Simulation summary

| Formula | Space group | System | expt. | Functional | Remark | Result |
|---|---|---|---|---|---|---|
| palladium cobalt oxide delafossite | - | - | - | DFT-HSE06 | - | elastic constant C33 649 GPa; elastic constant C44 67.3 GPa; elastic constant C66 118 GPa |
| barium hexaferrite (BaFe12O19) | - | - | - | r²SCAN+D3 | D3 may have made this false | formation energy from the elements -1.81 eV/atom |
| dimolybdenum nitride | I4_1/amd, no. 141 | - | - | HSE06+D3 | - | Mo spin moment 0.00 μB |
| palladium | Fm-3m, no. 225 | - | C44 71.7 GPa (at room temperature, on a single crystal) | revTPSS | - | elastic constant C33 242 GPa; elastic constant C44 91.8 GPa; elastic constant C66 91.8 GPa |
| BiTaO4 | Pnna | on the r2SCAN structure | BiTaO4 (P-1): band gap 2.77 eV (powder, UV-visible diffuse reflectance) | GLLB-SC | - | calculated lowest direct bandgap 5.76 eV |
| C15 HfZn2 | Fd-3m | - | - | DFT-PBE | - | Hf spin moment 0.43 μB |
| inverse perovskite barium lithium fluoride | - | using the r²SCAN-relaxed structure | refractive index 1.544 (at 632.8 nm) | r²SCAN with independent particles and r²SCAN's gap, at long wavelengths | - | refractive index 1.60; birefringence magnitude 0.000 |
| CuSr2O2Br2 | I4/mmm, no. 139 | - | - | r²SCAN+U+rVV10 | - | calculated lowest direct bandgap 1.84 eV |